DFT results

Crystal, Space group, Case, experimental value, Theory, Result
Sm2TiAlO6, P4/mmm, -, -, PBE, calculated density 6.847 g/cm³; avg. NN distance r_NN 2.059 Å; lattice parameter a 3.861 Å; c-axis length 7.670 Å; mean distance between the samarium site and the 12 closest atoms 2.726 Å
GeSi2, I-4m2, -, -, PBE, calculated density 3.332 g/cm³; avg. NN distance r_NN 2.397 Å; lattice parameter a 3.926 Å; c-axis length 16.65 Å; mean distance between the germanium site and the 4 closest atoms 2.416 Å
YScInN3, I4mm, -, -, PBEsol, calculated density 6.311 g/cm³; avg. NN distance r_NN 2.251 Å; lattice parameter a 3.304 Å; c-axis length 14.01 Å; mean distance between the indium site and the 6 closest atoms 2.357 Å
CrMoO6, Pmm2, -, -, PBE, calculated density 3.313 g/cm³; avg. NN distance r_NN 1.729 Å; lattice parameter a 3.600 Å; lattice parameter b 7.126 Å; c-axis length 4.766 Å; mean distance between the chromium site and the 5 closest atoms 1.763 Å
Ba2BiTaO6, C2/m, -, -, PBE, calculated density 7.835 g/cm³; avg. NN distance r_NN 2.185 Å; lattice parameter a 10.53 Å; lattice parameter b 6.093 Å; c-axis length 6.152 Å; conventional-cell β 125.2 °
Al7N2P3As2, Imm2, -, -, PBEsol, calculated density 3.115 g/cm³; avg. NN distance r_NN 2.210 Å; lattice parameter a 3.714 Å; lattice parameter b 3.717 Å; c-axis length 35.50 Å; average distance from the Al site to its first coordination shell 2.228 Å
La3Sn7, Cmmm, -, "a = 4.578, b = 26.284, c = 4.68 Å (polycrystal, powder X-ray diffraction, on the paper's own axes)", PBEsol, calculated density 7.561 g/cm³; avg. NN distance r_NN 3.223 Å; lattice parameter a 4.571 Å; lattice parameter b 25.72 Å; c-axis length 4.661 Å; average distance from the Sn site to its first coordination shell 3.292 Å
YFeSi, P4/nmm, -, c = 6.8 Å (powder), PBEsol, calculated density 5.582 g/cm³; avg. NN distance r_NN 2.486 Å; lattice parameter a 3.987 Å; c-axis length 6.468 Å; mean distance between the iron site and the 4 closest atoms 2.301 Å
rutile ruthenium(IV) oxide, -, -, "density 6970 kg/m³, or 6.97 g/cm³ (tetragonal, 298 K), a = 4.51, c = 3.11 Å (tetragonal)", r²SCAN, calculated density 7.064 g/cm³; avg. NN distance r_NN 1.936 Å; lattice parameter a 4.483 Å; c-axis length 3.113 Å; shortest distance between ruthenium and a neighbouring atom 1.936 Å
CrSi, Pm-3m, -, CrSi (P213): density 5.43 g/cm³ (pycnometry), PBE, calculated density 5.532 g/cm³; avg. NN distance r_NN 2.499 Å; lattice parameter a 2.886 Å; shortest distance between chromium and a neighbouring atom 2.499 Å
half-Heusler MnPdSb, F-43m, -, a = 6.285 Å, PBEsol, calculated density 8.195 g/cm³; avg. NN distance r_NN 2.651 Å; lattice parameter a 6.122 Å; mean distance between the palladium site and the 8 closest atoms 2.651 Å
NaCl-type sodium bromide, -, -1.2% biaxial strain in the (001) plane, "unstrained NaBr (rock salt, Fm-3m): density 3.202 g/cm³ (300 K, X-ray density)", PBE, calculated density 3.186 g/cm³; avg. NN distance r_NN 2.975 Å; shortest Na–neighbor distance in the first coordination shell 2.975 Å; longest Na–X distance (X = first-shell neighbor) 3.030 Å; out-of-plane strain normal to (001) 0.618 %
Bi2SSeTe, R3m, R3m order with 50% unlike pairs, -, PBE+D3(BJ), calculated density 7.522 g/cm³; avg. NN distance r_NN 2.916 Å; lattice parameter a 8.342 Å; c-axis length 28.86 Å
MgZrO3, I4/mcm, -, -, PBE, calculated density 4.276 g/cm³; avg. NN distance r_NN 2.123 Å; lattice parameter a 5.626 Å; c-axis length 8.024 Å; mean distance between the magnesium site and the 12 closest atoms 2.853 Å
Be3MnAu3Li, R3, -, -, PBEsol, calculated density 10.98 g/cm³; avg. NN distance r_NN 2.427 Å; lattice parameter a 6.836 Å; c-axis length 7.618 Å; mean distance between the lithium site and the 10 closest atoms 2.636 Å
CaSO4, Pmn21, -, "CaSO4 (anhydrite, Cmcm): density 2.98 g/cm³ (from specific gravity)", PBE, calculated density 2.739 g/cm³; avg. NN distance r_NN 1.628 Å; lattice parameter a 6.823 Å; mean distance between the calcium site and the 6 closest atoms 2.416 Å